LDA predicts that a neutral As vacancy in chalcopyrite ZnGeAs2 (space group I-42d) (32-atom cell) has a calculated gap between the highest occupied and lowest unoccupied levels of 0.000 eV.
PBE predicts that the (111) surface of NiSi2 (space group Fm-3m) (6.2 Å film) has an E$_{vac}$ − E$_F$ of 4.50 eV. Measurements on NiSi2 (Fm-3m) find a work function of 5.03 eV.
PET-OMat-S (machine-learned potential) gives the (0001) face of hcp indium (13.2 Å thick film) a surface formation energy of 0.26 J/m2. As measured, In (I4/mmm) has a mean surface energy of 0.674 J/m² (high temperature, near melting point).
PBEsol gives the (100) face of tetragonal SnSi$_2$Ge$_3$ (space group I-4m2) (d$_{slab}$ = 8.1 Å, hydrogen termination) a surface energy referenced to the bulk and molecular H$_2$ of 0.285 J/m2.
PBEsol gives the (001) surface of Co3Al4 (space group C2/m) (13.5 Å film) an E$_{vac}$ − E$_F$ of 4.33 eV.
PBE+D3(BJ) gives a 2D sheet of tin disulfide an electron affinity of 5.01 eV.
PBE gives the (110) face of tetragonal BeZnSe$_2$ (beryllium zinc selenide) (space group I-42d) (7.8 Å thick film) an electron affinity of 3.25 eV.
PBE gives the (110) face of L21 Ni$_2$MnSn (8.6 Å thick film) (remark: doubtful: differences from other cells or methods may come from unequal k-meshes, smearings or other settings) a largest local magnetic moment (spin contribution) of 3.774 μB.
LAK gives the (11-20) face of rhombohedral RbYS$_2$ (rubidium yttrium sulfide) (space group R-3m) (4.1 Å thick film) a calculated band-gap energy of 3.43 eV. In experiments on RbYS2 (R-3m), the optical gap is 4.04 eV (at room temperature, from photoluminescence excitation spectra, on an Eu-doped single crystal).
PBEsol predicts that the (001) face of monoclinic RbFeS$_2$ (rubidium iron sulfide) (space group C2/c) (9.5 Å thick film) has a largest local magnetic moment (spin contribution) of 1.997 μB.
PBEsol predicts that Hg$_{In}$ in monoclinic Sc$_3$InGa$_2$N$_6$ (scandium indium gallium nitride) (space group Cm) (1 out of 4) has a lattice constant a of 16.18 Å, a lattice parameter b of 3.157 Å, a unit cell dimension c of 5.416 Å, an average distance from the dopant site to its 6 nearest neighbors of 2.370 Å and a ΔV$_{atom}$/V$_{atom}$ of 0.517 %.
PBE gives neutral C$_{i}$ in cubic carbon (space group Fd-3m) (54-atom supercell) (remark: doubtful) a net spin magnetic moment per cell of 0.000 μB.
revPBE predicts that rhombohedral MgCdTe$_2$ (magnesium cadmium telluride) (space group R3m) has an atomic volume of 36.4 A^3/atom.
PBE gives the (11-20) face of trigonal CdZnTe$_2$ (cadmium zinc telluride) (space group P3m1) (8.8 Å thick film) an E$_{vac}$ − E$_{VBM}$ of 5.43 eV.
PBE+D3(BJ) gives Mg$_{Cd}$ (site 4 of 5) in trigonal Cd-In compound Cd$_5$In$_3$ (space group P3m1) (with 20% magnesium) an electronic density of states near the Fermi level (within about 0.4 eV) of 0.397 states/eV per atom.
PBEsol gives w-boron nitride (ε$_{biaxial}$ = -0.75%, strain plane (0001)) a lattice constant a of 2.523 Å and a unit cell dimension c of 4.209 Å. When unstrained BN (wurtzite, P63mc) is measured, a = 2.55 Å (300 K).
PBEsol gives Sn$_{In}$ in rhombohedral YInAlGaO$_6$ (space group R3) (1 out of 4) a largest local magnetic moment (spin contribution) of 0.144 μB.
LDA predicts that the (10-10) face of wurtzite magnesium telluride (4.0 Å thick film) has a surface formation energy of 0.35 J/m2.
PBE predicts that tetragonal Rh-Cu-Al compound RhCuAl$_4$ (space group I422) has a lattice constant a of 6.028 Å and a unit cell dimension c of 5.053 Å.
PBEsol gives trigonal Zr$_2$NbN$_3$ (zirconium niobium nitride) (space group P-3m1) a lattice constant a of 3.181 Å, a unit cell dimension c of 7.753 Å, a crystallographic density D$_x$ of 7.759 g cm⁻³, a mean NN distance of 2.237 Å and a minimum nearest-neighbour distance of 2.217 Å.
AM05 predicts that Ag substituting for Mg (site 1 of 2) in Mg2SnSiN4 (space group I-4) (1 in 8) has a calculated largest eigenvalue gap in the neighborhood of the Fermi level of 1.180 eV and a calculated gap between the highest occupied and lowest unoccupied levels of 0.000 eV.
GW (G0W0 from PBE) gives MgZnSSe (space group I212121) a calculated band-gap energy of 3.49 eV.
PBE predicts that the (100) face of t-hafnium oxide (7.1 Å thick film) (remark: doubtful: it includes the strain energy of another functional's geometry) has a surface formation energy of 0.97 J/m2.
PBE gives the (100) face of tetragonal tin antimonide (space group P4/mmm) (9.3 Å thick film) an electronic density of states near the Fermi level (within about 0.2 eV) of 0.565 states/eV per atom.
PBEsol predicts that hexagonal HfTaN$_2$ (hafnium tantalum nitride) (space group P-6m2) has an atomic volume of 10.8 A^3/atom.
HSE06@PBE gives the (10-10) face of wurtzite gallium nitride (5.6 Å thick film) a calculated minimum direct band gap of 3.061 eV. When bulk GaN (wurtzite, P63mc) is measured, the band gap is 3.4 eV (at Γ).
PBE gives the (110) face of orthorhombic Ti$_2$ZnSi (titanium zinc silicide) (space group Pmmm) (6.7 Å thick film) (remark: doubtful: it includes the strain energy of another functional's geometry) a surface formation energy of 1.64 J/m2.
LDA gives N$_{O}$ (next to 2 Cr and 2 Mn) in monoclinic Mn$_2$CrO$_4$ (manganese chromium oxide) (space group C2/c) (1 out of 16) a calculated largest eigenvalue gap in the neighborhood of the Fermi level of 0.275 eV and a calculated gap between the highest occupied and lowest unoccupied levels of 0.275 eV.
r2SCAN+rVV10 predicts that trigonal SnPt$_2$S$_3$Se$_3$ (space group P3m1) has a calculated largest eigenvalue gap in the neighborhood of the Fermi level of 0.674 eV and a calculated gap between the highest occupied and lowest unoccupied levels of 0.674 eV.
revTPSS predicts that tetragonal LaIrSi$_3$ (lanthanum iridium silicide) (space group I4mm) has an electronic density of states near the Fermi level (within about 0.4 eV) of 0.313 states/eV per atom.
PBEsol gives the (110) face of fcc copper (3.8 Å thick film) a mean NN distance of 2.431 Å, a film thickness t from the outermost nuclear positions of 2.398 Å and a minimum nearest-neighbour distance of 2.398 Å.
LDA predicts that the (110) surface of rock-salt TiN (space group Fm-3m) (8.9 Å film) has an E$_{vac}$ − E$_F$ of 3.40 eV. When TiN (Fm-3m) is measured, the work function is 3.74 eV.